According to r2SCAN+U+rVV10, triclinic C14H18Co2N2O14 (P-1) has an atomic volume of 9.1 Å3/atom.
At the r2SCAN level, tetragonal TiTaPt6 (P4/mmm) shows an atomic volume of 15.4 Å3/atom.
When RbY(TeO3)2 (Pnma) is measured, the volume is 17.90 Å³/atom (298 K, diffraction). At the r2SCAN level, orthorhombic RbY(TeO3)2 (Pnma) shows an atomic volume of 18.2 Å3/atom.
At the r2SCAN+rVV10 level, rhombohedral AgSn3Se6 (R3) shows an atomic volume of 25.8 Å3/atom.
According to r2SCAN+rVV10, CH3NH3SnBr3 (Pm) has an atomic volume of 16.6 Å3/atom.
According to r2SCAN, orthorhombic NaUTiS4 (Imma) has an atomic volume of 23.5 Å3/atom.
According to r2SCAN, Sc6IrGa2 (Immm) has an atomic volume of 20.4 Å3/atom.
According to r2SCAN, monoclinic Ra2HIO6 (Cm) has an atomic volume of 15.8 Å3/atom.
As measured, Bi2Te3 (R-3m) has a volume of 33.95 Å³/atom (diffraction). According to r2SCAN+rVV10, monoclinic Bi2Te3 (C2/m) has an atomic volume of 35.4 Å3/atom.
According to r2SCAN, tetragonal V4Cr5 (I4/mmm) has an atomic volume of 12.7 Å3/atom.
According to r2SCAN+rVV10, trigonal NaLiTcBr6 (P-31c) has an atomic volume of 26.9 Å3/atom.
At the r2SCAN level, orthorhombic TlY2F7 (Cmmm) shows an atomic volume of 17.2 Å3/atom.
According to r2SCAN, rhombohedral Ti2BiS (R-3m) has an atomic volume of 18.7 Å3/atom.
According to r2SCAN+rVV10, Ba2InSbAs (P21/m) has an atomic volume of 36.4 Å3/atom.
At the r2SCAN level, Sc2CuAs (P21/m) shows an atomic volume of 18.3 Å3/atom.
At the r2SCAN+rVV10 level, rhombohedral KCu6Cl12 (R-3) shows an atomic volume of 22.3 Å3/atom.
At the r2SCAN level, tetragonal Y5Ag4Al (P4/mmm) shows an atomic volume of 23.8 Å3/atom.
At the r2SCAN level, orthorhombic Ba2MgIr4Si4 (Cmcm) shows an atomic volume of 19.8 Å3/atom.
At the r2SCAN level, VPd12Sn3 (P4/mmm) shows an atomic volume of 15.7 Å3/atom.
At the r2SCAN level, MgHfCoNi (F-43m) shows an atomic volume of 14.7 Å3/atom.
At the r2SCAN level, zuktamrurite (FeP2) shows an atomic volume of 12.6 Å3/atom.
At the r2SCAN level, orthorhombic YCo2RhB2 (Cmmm) shows an atomic volume of 11.5 Å3/atom.
At the r2SCAN level, ZnZr6N4 (Cmcm) shows an atomic volume of 14.3 Å3/atom.
According to r2SCAN, tetragonal CaSc4In5 (P4/mmm) has an atomic volume of 23.4 Å3/atom.
According to r2SCAN, monoclinic Cs4AgBi (C2/c) has an atomic volume of 53.1 Å3/atom.
According to r2SCAN, cubic HfPdZnIn (F-43m) has an atomic volume of 17.5 Å3/atom.
According to r2SCAN+rVV10, Bi3ScS6 (P21/m) has an atomic volume of 24.1 Å3/atom.
Experiment gives Cs2HgI4 (P21) a volume of 50.80 Å³/atom (diffraction). According to r2SCAN+rVV10, monoclinic Cs2HgI4 (P2_1/m) has an atomic volume of 47.2 Å3/atom.
At the r2SCAN level, Ba2Cu2Te4O11Br2 (P-1) shows an atomic volume of 17.9 Å3/atom.
At the r2SCAN level, Y3PdAl5 (P-62m) shows an atomic volume of 20.6 Å3/atom.
At the r2SCAN level, orthorhombic ordered SrMg0.5Zn1.5 (Imm2) shows an atomic volume of 27.4 Å3/atom.
According to r2SCAN, orthorhombic Tl2CrNpO8 (Cmmm) has an atomic volume of 13.2 Å3/atom.